Computed values

Q: What does TM give for ScFeSb in P63mc (remark: doubtful)?
A: The E_f is -0.51 eV atom⁻¹.

Q: What does rev-vdW-DF2 give for HfZr2S3Se3 in Cm?
A: The E_f is -1.54 eV atom⁻¹.

Q: What does r²SCAN+rVV10 give for orthorhombic Sn₈PdNi in C222 (remark: doubtful: it includes the strain energy of another functional's geometry)?
A: The E_f is -0.13 eV atom⁻¹.

Q: What does LDA give for trigonal Zn₂CdSnO₄ in P3m1?
A: The E_f is -1.26 eV atom⁻¹.

Q: What does HSE06 give for hexagonal InCu₃AuNi in P6̄m2 (remark: doubtful: it includes the strain energy of another functional's geometry)?
A: The E_f is -0.02 eV atom⁻¹.

Task: estimate the PET-OMAD-S+D3(BJ) (machine-learned potential) result for trigonal Hf₂AgN₃ in P3̄m1.
Answer: E_f -1.26 eV atom⁻¹

Q: What does r²SCAN+D4 give for monoclinic C₄H₉Sb₇ in P2₁/m?
A: The E_f is 0.27 eV atom⁻¹.

Task: estimate the GAM result for tetragonal Co₆MoTa in I4mm.
Answer: E_f 0.16 eV atom⁻¹

Task: estimate the MACE-MPA-0 (machine-learned potential) result for Cu2GeS3 in Cm.
Answer: E_f -0.27 eV atom⁻¹
Experiment gives Cu2GeS3 (Cc) a formation enthalpy of -214 kJ/mol (by electromotive force measurements).

Q: What does r2SCAN give for Mn2Pt3Ni3 in P1 (remark: doubtful: it includes the strain energy of another functional's geometry)?
A: The E_f is -0.15 eV atom⁻¹.

Task: estimate the r2SCAN result for cubic Mg₂GeSe₄ in Fd3̄m.
Answer: E_f -0.87 eV atom⁻¹

Task: estimate the r2SCAN result for orthorhombic GeCoSi in Pnma.
Answer: E_f 0.03 eV atom⁻¹

Q: What does r2SCAN give for Ba2Ag2Te2Se in C2/m?
A: The E_f is -1.28 eV atom⁻¹.

Task: estimate the PET-OMat-S+D3(BJ) (machine-learned potential) result for triclinic C₂₀H₁₃Br₂Sb in P1̄ (remark: doubtful: it relaxed to a cell whose proportions differ from the given one's by over 8%).
Answer: E_f 0.05 eV atom⁻¹

Q: What does LDA give for BaSrRhGe in R3m (remark: doubtful: it includes the strain energy of another functional's geometry)?
A: The E_f is -0.51 eV atom⁻¹.

Task: estimate the MS2 result for rhombohedral Sn₂InCuO₆ in R3 (remark: doubtful: it includes the strain energy of another functional's geometry).
Answer: E_f -1.55 eV atom⁻¹